According to PET-OMat-S (machine-learned potential), chalcopyrite ZnSnAs2 (+1.5% (001) biaxial strain, out-of-plane dimension fixed) has an elastic strain energy of 3.940 meV per atom and a mean in-plane normal stress in the tension-positive convention of 1.543 GPa.

According to SOGGA, FeCo2Pt5 [Cmmm] has a mean density of states in a window of roughly ±0.4 eV centred on E_F of 1.173 states/eV per atom, a spin polarisation near the Fermi level of -44.72 % and a maximum atom-resolved spin moment of 3.054 μB.

According to HSE06+D3(BJ), PdGeSe4 [P2/m] (remark: doubtful: it includes the strain energy of another functional's geometry) has an E_form of -0.26 eV per atom.

At the r2SCAN meta-GGA level, Nb2FeIr3 [Cmmm] shows a bulk modulus K of 265 GPa.

According to optB88-vdW, SrNiGa6 [P4/mmm] has a mean density of states in a window of roughly ±0.2 eV centred on E_F of 0.341 states/eV per atom.

According to HSE06+D3(BJ), Sb2S2Se [R-3m] has an E_form of -0.27 eV per atom.

According to r2SCAN meta-GGA, CsCdH3 [Pm-3m] has an E_form of -0.06 eV per atom.

According to HSE06@PBE, LiNO3 [R-3c] (uniaxial [1-100] strain of +1.5%, laterally clamped) has a calculated E_g (direct) of 5.574 eV.

According to r2SCAN meta-GGA, AuPb [P21/m] (on the lattice of AuSn) has a mean density of states in a window of roughly ±0.2 eV centred on E_F of 0.360 states/eV per atom and a ⟨v_F⟩ of 10.20 10⁵ m/s.

At the HLE17 level, CdHfO3 [R-3] shows an electron band mass of 0.53 m₀.

At the B1WC level, NaSbO2 [C2/c] shows a calculated electronic band gap of 2.23 eV.

According to r2SCAN+D3(BJ), C18H12AuS12 [P-1] has a ρ of 2.461 g cm⁻³, an avg. NN distance r_NN of 1.375 Å, a cell length a of 6.374 Å, a b-axis lattice constant of 7.338 Å, a c lattice constant of 12.11 Å and a mean bond length between the Au site and its 4 nearest neighbours of 2.359 Å. In experiments on it, a = 6.413, b = 7.551, c = 12.154 Å (synchrotron X-ray powder diffraction, on the paper's own axes).

At the r2SCAN meta-GGA level, MgRhCo2C [P4/mmm] ((001)-plane biaxial strain: +2.25%) (remark: doubtful) shows a volume of 12.1 A^3/atom.

According to MACE-MPA-0 (machine-learned potential), ordered Sc0.8Al0.2N [I4/m] has a Voigt–Reuss–Hill shear modulus of 150.4 GPa, an isotropic Young's modulus in the Voigt–Reuss–Hill (VRH) scheme of 365.6 GPa, an elastic stiffness c11 of 405.4 GPa, an elastic stiffness c12 of 121.8 GPa, an elastic stiffness c13 of 122.8 GPa and an elastic stiffness c33 of 380.1 GPa.

According to rev-vdW-DF2, HfZr3STe7 [P3m1] ((0001)-plane biaxial strain: -0.8%) has a volume of 28.6 A^3/atom.

At the MS-PBEl level, Ti2Nb2WRu3 [P4/mmm] shows a mean density of states in a window of roughly ±0.4 eV centred on E_F of 0.795 states/eV per atom.

According to r2SCAN-L, ScPd6Sn2 [P-62m] has a mean density of states in a window of roughly ±0.2 eV centred on E_F of 0.290 states/eV per atom.

At the r2SCAN+SOC level, Na2ThSb2 [P-3m1] (+2.25% [1-100]/[11-20] shear strain) shows a calculated E_g (direct) of 1.372 eV.

At the r2SCAN meta-GGA level, TiMn4In [F-43m] (remark: doubtful) shows a ρ of 6.319 g cm⁻³, an avg. NN distance r_NN of 2.735 Å, a cell length a of 7.380 Å and a mean bond length between the Mn site and its 6 nearest neighbours of 2.609 Å.

At the r2SCAN+rVV10 level, FeRh2Al [P4/mmm] (using the FeRh2In cell parameters) shows a magnetization M of 1.15 μ_B/atom.

According to PET-OMat-S (machine-learned potential), stannite Cu2ZnSiTe4 ((110)-plane biaxial strain: -1.5%) has a volume of 26.8 A^3/atom.

According to PET-OMat-S (machine-learned potential), Mn5Co3Ni6 [Cm] has a wavenumber of the lowest-lying optical phonon at the Brillouin zone centre (negative if imaginary) of 97.74 cm⁻¹.

According to LDA (VWN), Ni2AuZn [P4/mmm] (at p = 7.5 GPa) has a mean density of states in a window of roughly ±0.2 eV centred on E_F of 1.100 states/eV per atom, a ⟨v_F⟩ of 2.555 10⁵ m/s and a maximum atom-resolved spin moment of 0.000 μB.

At the MACE-MPA-0 (machine-learned potential) level, PtCo2PdNi4 [Pmmm] (remark: without LO-TO splitting) shows a highest optical phonon frequency at Γ of 233 cm⁻¹.